Computed values

When Hf2PdH2 (hafnium palladium hydride) (I4/mmm) is calculated with PBEsol, the V/N is 12.2 Å3/atom.

When Cd3Hg2Te5 (cadmium mercury telluride) (Imm2) is calculated with r²SCAN, the V/N is 35.4 Å3/atom.

We ran PBEsol on SrGa2S4 (strontium gallium sulfide) (I422) and found that its V/N is 22.9 Å3/atom.

When Zn3MgS2Te2 (Pmm2) is calculated with r²SCAN, the V/N is 24.7 Å3/atom.

When Ni2SSe3 (C2/m) is calculated with rev-vdW-DF2, the V/N is 17.2 Å3/atom.

We ran r²SCAN on Ca3PBrCl2 (P4/mmm) and found that its V/N is 27.2 Å3/atom.

We ran r²SCAN on intermetallic LaY2Li3 (P4/mmm) and found that its V/N is 27.4 Å3/atom.

When MgHgZn2Te4 (magnesium mercury zinc telluride) (P3m1) is calculated with r²SCAN, the V/N is 31.5 Å3/atom.

We ran PBEsol on intermetallic CrNi5 (P4/mmm) and found that its V/N is 10.5 Å3/atom.

We ran r²SCAN on intermetallic CrCo2 (Cmcm) and found that its V/N is 10.3 Å3/atom.

We ran r²SCAN on Ba3Zn2P4 (barium zinc phosphide) (C2/m) and found that its V/N is 25.9 Å3/atom.

When CuBiS2 (copper bismuth sulfide) (Fdd2) is calculated with MACE-MPA-0 (machine-learned potential), the V/N is 22.1 Å3/atom. In experiments on CuBiS2 (Pnma), the volume is 21.81 Å³/atom (diffraction).